DFT results

In the lab, AuIn2 (Fm-3m) shows a Debye temperature of 187 K (CaF2 type, calorimetric, extrapolated to 0 K). At the PBEsol level, AuIn2 (Fm-3m) shows a C44 of 23.89 GPa, a Poisson's ratio (Voigt–Reuss–Hill average) of 0.359, a polycrystalline longitudinal elastic wave velocity vl of 3.099 km/s, a polycrystalline transverse sound velocity of 1.455 km/s and a Debye temperature from elastic constants of 170.6 K. When ZnGeAs2 (I-42d) is measured, the transverse speed of sound is 2.73 km/s and the Debye temperature is 263 K (from elastic constants). At the PET-OMAD-S (machine-learned potential) level, chalcopyrite ZnGeAs2 (I-42d) shows a C44 of 47.28 GPa, a Poisson's ratio (Voigt–Reuss–Hill average) of 0.263, a polycrystalline longitudinal elastic wave velocity vl of 4.636 km/s, a polycrystalline transverse sound velocity of 2.630 km/s and a Debye temperature from elastic constants of 308.6 K. According to PBEsol, TaRu3 (Pm-3m) has a C44 of 189.3 GPa, a Poisson's ratio (Voigt–Reuss–Hill average) of 0.290, a polycrystalline longitudinal elastic wave velocity vl of 6.000 km/s, a polycrystalline transverse sound velocity of 3.260 km/s and a Debye temperature from elastic constants of 445.9 K. When SnSb (rhombohedral, incommensurately modulated superlattice, R-3m) is measured, the Debye temperature is 208 K (calorimetric, specific heat). According to PBE, rock-salt SnSb (Fm-3m) has a C44 of 15.09 GPa, a Poisson's ratio (Voigt–Reuss–Hill average) of 0.288, a polycrystalline longitudinal elastic wave velocity vl of 3.575 km/s, a polycrystalline transverse sound velocity of 1.949 km/s and a Debye temperature from elastic constants of 209.2 K. According to PET-OMAD-S (machine-learned potential), ordered RuGe0.25Si0.75 (R3) has a C44 of 77.23 GPa, a Poisson's ratio (Voigt–Reuss–Hill average) of 0.302, a polycrystalline longitudinal elastic wave velocity vl of 5.864 km/s, a polycrystalline transverse sound velocity of 3.120 km/s and a Debye temperature from elastic constants of 439.5 K. When PbMoO4 (I41/a) is measured, the C44 is 26.7 GPa (single crystal), the Poisson's ratio is 0.35, the longitudinal speed of sound is 3630 m/s, the transverse speed of sound is 1.876 km/s (298 K, Hill average from single-crystal elastic constants, ultrasonic pulse) and the Debye temperature is 190 K (scheelite, from elastic constants). At the PBEsol level, wulfenite (PbMoO4) shows a C44 of 25.92 GPa, a largest normal-mode wavenumber at the simulation cell's Brillouin-zone center of 860.1 cm^-1, a Poisson's ratio (Voigt–Reuss–Hill average) of 0.341, a polycrystalline longitudinal elastic wave velocity vl of 3.990 km/s, a polycrystalline transverse sound velocity of 1.959 km/s and a Debye temperature from elastic constants of 267.4 K. According to PBEsol, Ga2AlP2Sb (P3m1) has a C44 of 35.05 GPa, a Poisson's ratio (Voigt–Reuss–Hill average) of 0.264, an empirical Vickers hardness estimate of 5.946 GPa, a polycrystalline longitudinal elastic wave velocity vl of 5.385 km/s, a polycrystalline transverse sound velocity of 3.048 km/s and a Debye temperature from elastic constants of 355.6 K. According to PBEsol, LaAuSb2 (P4/nmm) has a C44 of 34.91 GPa, a Poisson's ratio (Voigt–Reuss–Hill average) of 0.302, a polycrystalline longitudinal elastic wave velocity vl of 3.561 km/s, a polycrystalline transverse sound velocity of 1.897 km/s and a Debye temperature from elastic constants of 215.1 K.